## AgCsF3 (#140), -3.6% biaxial strain in the (100) plane
r²SCAN results
unit cell dimension c: 8.415 Å
mass density: 5.837 g/cc
nearest-neighbor distance averaged over all atoms: 2.293 Å
distance from silver to the closest atom in its first coordination shell: 2.104 Å
distance from Ag to its farthest first-shell neighbor: 2.104 Å
strain perpendicular to the (100) plane: 4.369 %
measured: unstrained AgCsF3 (I4/mcm): a = 6.489, c = 8.52 Å (diffraction)

## ZnMgO2 (#166), -3% uniaxial strain along [0001], other dimensions held
GGA-PBEsol results
strain-induced change in total energy: 9.116 meV/atom
longitudinal stress in uniaxial tension (+) or compression (−): -9.959 GPa

## Co2CuNi (Cmmm)
MACE-MPA-0 (machine-learned potential) results
lowest zone-center optical phonon frequency (negative if imaginary): 92.63 1/cm

## Sn3CuNi (#156)
GGA-PBE results
ρλ product along [001]: 9.222 10⁻¹⁶ Ω m²

## Pd7Pt7Li2 (#8), -1.6% biaxial strain in the (010) plane
PET-OMat-S (machine-learned potential) results
V/N: 14.8 Å^3/atom

## NiCdSe2 (#160), +1.6% biaxial strain in the (0001) plane, other dimensions held
PET-OMat-S (machine-learned potential) results
strain-induced change in total energy: 4.466 meV/atom
avg. in-plane stress (+ = tension): 1.815 GPa

## Pb2ZrSnO6 (R3m)
DFT-LDA results
mass density: 8.655 g/cc
nearest-neighbor distance averaged over all atoms: 2.104 Å
cell parameter a: 5.775 Å
unit cell dimension c: 14.35 Å

## LiNbO3-type TiMgO3
mBJ results
remark: doubtful
me*: 1.82 m_e

## FeCo (#65), +1% uniaxial strain along [001]
vdW-DF results
mean density of states in a window of roughly ±0.2 eV centred on EF: 0.859 states/eV per atom
Fermi velocity averaged over the Fermi surface: 3.576 10⁵ m/s
spin polarisation near the Fermi level: -65.95 %
largest atomic spin magnetic moment: 2.564 μB
measured: unstrained FeCo (Pm-3m): ordered moment = 2.9 μB (for Fe)

## KI (#194)
MACE-MPA-0 (machine-learned potential) results
V/N: 47.0 Å^3/atom
measured: KI (Fm-3m): volume = 43.78 Å³/atom (diffraction)

## Co3NiSi8 (#65), +0.8% biaxial strain in the (010) plane
GGA-PBE results
V/N: 13.0 Å^3/atom

## ZnCd3S4 (#6), -1% biaxial strain in the (001) plane
Stillinger-Weber (force field) results
V/N: 23.2 Å^3/atom